Computed values

Calculations on Ba₄FeNiO₈ in Pc with HSEsol yield a largest spin moment on one atom of 2.934 μB. Calculations on CoMn₂Ni in Pmmm (+2% biaxial strain parallel to (001)) with DFT (r2SCAN) yield a net magnetic moment of 0.34 μB per atom. With DFT (r2SCAN), we obtain for W2Mo2GeSi7 in P4mm (-2.4% biaxial strain in the (001) plane) a density of states within about 0.4 eV of the Fermi level of 0.111 states/eV per atom, an energy relative to the unstrained cell of 26.05 meV/atom and a mean in-plane stress, positive in tension of -13.13 GPa. Calculations on Ge₂NOP in Cc (+2.4% biaxial strain parallel to (001)) with HSE06@PBE yield a computed band gap of 3.13 eV. Calculations on ZnSnO3 in C2/m (-2% uniaxial strain along [010]) with DFT (PBEsol) yield an energy relative to the unstrained cell of 3.625 meV/atom and a uniaxial stress, positive in tension of -4.609 GPa. With DFT (r2SCAN), we obtain for W in Im-3m a lattice constant a of 3.168 Å, a density of 19.20 g/cm³ and a mean distance to the nearest neighbour of 2.744 Å. Measurements on it find a = 3.164 Å (bcc, powder, 300 K, synchrotron XRD) and a density of 19400 kg/m³ (298 K). With Stillinger-Weber (force field), we obtain for CdTe₂Zn in P3m1 a volume of 31.0 Å³ per atom. Calculations on MoSe₃TeTi in P3m1 (in the WMoSe₃Te lattice) with DFT (PBE) yield a computed band gap of 0.00 eV. Calculations on N₂NbTa in Pmm2 (+2.4% biaxial (100) strain at constant perpendicular cell length) with PET-MAD-S 1.6 (machine-learned potential) yield an energy relative to the unstrained cell of 25.26 meV/atom and a mean in-plane stress, positive in tension of 15.20 GPa. Calculations on a freestanding sheet of GeHgTe₂ (biaxial in-plane strain ε = +2.4%) with RPBE yield a computed smallest direct gap of 0.589 eV. With hybrid DFT (HSE06), we obtain for BiFe₂O₆Ti in R3 a net magnetic moment of 0.10 μB per atom. With SCAN, we obtain for Mg2AgCd in Fm-3m a formation energy of -0.23 eV per atom. Calculations on FeGa₂LaPt in I4̄m2 with MACE-MPA-0 (machine-learned potential) (remark: without LO-TO splitting) yield a highest zone-center phonon frequency of 192 cm⁻¹. With DFT (PBEsol), we obtain for Al2O3 in R3m (+2.4% uniaxial strain along [0001]) a volume of 9.2 Å³ per atom. In the lab, unstrained Al2O3 (R-3c) shows a volume of 8.50 Å³/atom (diffraction). With DFT (PBE), we obtain for AgF₆GeRb in P3m1 (+0.8% strain applied along the [0001] axis) an energy relative to the unstrained cell of -0.083 meV/atom and a uniaxial stress, positive in tension of 0.111 GPa. With DFT (PBEsol), we obtain for rock-salt AgCl in Fm-3m a volume of 20.2 Å³ per atom. Measurements on AgCl (Fm-3m) find a volume of 21.33 Å³/atom (diffraction).